Ga2 N4 Sc1 Y1 in P4mm by DFT (PBE) (remark: doubtful) => hole mass (harmonic mean over directions) 0.390 m_e
fluorite CaF₂ by DFT (PBE) => hole mass (harmonic mean over directions) 2.041 m_e
zincblende BeTe by r2SCAN meta-GGA => hole mass (harmonic mean over directions) 0.284 m_e
zinc-blende AlAs in F-43m, +0.8% biaxial strain in the (111) plane by DFT (PBEsol) => hole mass (harmonic mean over directions) 0.227 m_e, energy relative to the unstrained cell 1.386 meV/atom, mean in-plane stress, positive in tension 1.232 GPa
Al1 Ga1 N3 Sc1 in I4mm, +4.5% shear strain between [110] and [001] by SCAN => hole mass (harmonic mean over directions) 0.375 m_e, energy relative to the unstrained cell 12.89 meV/atom, shear stress 9.390 GPa
HfSiO4 in I41/amd, at 6 GPa by DFT (PBE) (remark: doubtful) => hole mass (harmonic mean over directions) 2.359 m_e
B3 AlSb by PBE+D3(BJ) => hole mass (harmonic mean over directions) 0.183 m_e; vs expt.: hole mass 0.4 m_e (mean value)
rocksalt BaSe, at 1.5 GPa by DFT (PBEsol) => hole mass (harmonic mean over directions) 0.444 m_e, shear modulus (Hill average) 24.03 GPa, Young's modulus (Hill average) 61.59 GPa, elastic constant C11 110.4 GPa, elastic constant C12 15.31 GPa
Zn3STe2 in I-4m2 by DFT-LDA => hole mass (harmonic mean over directions) 0.197 m_e
C2 Hf1 Si1 in R3m, -1% uniaxial strain along [0001] by rSCAN (remark: doubtful) => hole mass (harmonic mean over directions) 1.388 m_e
CaCN2 in R-3m, +1.6% biaxial strain in the (0001) plane by GLLB-SC => hole mass (harmonic mean over directions) 1.185 m_e
Sr3CaZn2N4 in Amm2 by DFT (PBEsol) (remark: doubtful) => hole mass (harmonic mean over directions) 0.764 m_e
NaCl-type SrTe by LDA (VWN) => hole mass (harmonic mean over directions) 0.322 m_e
rocksalt CaSe by DFT (PBEsol) => hole mass (harmonic mean over directions) 0.378 m_e, shear modulus (Hill average) 35.06 GPa, Young's modulus (Hill average) 86.02 GPa, elastic constant C11 119.6 GPa, elastic constant C12 18.89 GPa
In1 N2 Sc1 in R3̄m by DFT (PBE) => hole mass (harmonic mean over directions) 0.413 m_e
Cd1 Mg1 Te2 in R3m by DFT (PBE) => hole mass (harmonic mean over directions) 0.263 m_e
KTaO3 in Pm-3m, at 10 GPa by LAK (remark: doubtful) => hole mass (harmonic mean over directions) 1.452 m_e
zincblende ZnS by r2SCAN meta-GGA => hole mass (harmonic mean over directions) 0.395 m_e; vs expt.: hole mass 0.59 m_e (zincblende, 300 K)
RbAg3Br4 in Pm-3m by DFT (PBE) => hole mass (harmonic mean over directions) 0.787 m_e, shear modulus (Hill average) 8.57 GPa, Young's modulus (Hill average) 23.21 GPa, highest zone-centre vibration of the computed cell 189.3 cm⁻¹, Poisson's ratio (Hill average) 0.354, longitudinal speed of sound in a polycrystal 2.703 km/s
ZB InP by LDA+SOC => hole mass (harmonic mean over directions) 0.111 m_e; vs expt.: hole mass 0.64 m_e (density-of-states)
Be1 Li1 Sb1 in P4/nmm by DFT-LDA => hole mass (harmonic mean over directions) 0.223 m_e, shear modulus (Hill average) 24.53 GPa, Young's modulus (Hill average) 62.33 GPa, elastic constant C11 130.1 GPa, elastic constant C12 7.23 GPa
Cl2 Pb1 in Fm3̄m by DFT-LDA => hole mass (harmonic mean over directions) 1.291 m_e
PbSb2O6-type SrSb₂O₆ by DFT-LDA => hole mass (harmonic mean over directions) 3.569 m_e
3C-GaP, -2.4% biaxial strain in the (001) plane by DFT-LDA => hole mass (harmonic mean over directions) 0.204 m_e; vs expt.: unstrained GaP (cubic, F-43m): hole mass 0.6 m_e
antifluorite Rb₂Se by DFT (PBE) (remark: doubtful) => hole mass (harmonic mean over directions) 2.607 m_e
Mg1 O2 Zn1 in P4̄m2, +2% biaxial strain in the (100) plane, other dimensions held by SCAN => hole mass (harmonic mean over directions) 0.885 m_e, energy relative to the unstrained cell 8.740 meV/atom, mean in-plane stress, positive in tension 6.243 GPa
Al1 Nb1 O4 in C2/c by DFT-LDA => hole mass (harmonic mean over directions) 1.062 m_e, shear modulus (Hill average) 110.2 GPa, Young's modulus (Hill average) 289.1 GPa, Poisson's ratio (Hill average) 0.311, longitudinal speed of sound in a polycrystal 8.515 km/s
zincblende SiGe, +0.5% biaxial strain in the (001) plane by GLLB-SC => hole mass (harmonic mean over directions) 0.165 m_e
Fe1 Nb4 Ru3 Sb4 in P4̄3m by DFT (PBEsol) (remark: doubtful: the gap is so narrow that the bands may be inverted) => hole mass (harmonic mean over directions) 0.982 m_e
B1 Ga1 P2 in R3m by optB88-vdW => hole mass (harmonic mean over directions) 0.265 m_e
Mg1 S3 Zn2 in P3m1 by DFT-LDA => hole mass (harmonic mean over directions) 0.414 m_e
CuCl in F-43m, on the lattice of CuBr by r2SCAN meta-GGA => hole mass (harmonic mean over directions) 1.196 m_e; vs expt.: unstrained CuCl (F-43m): hole mass 2 m_e (experimental value from a literature table)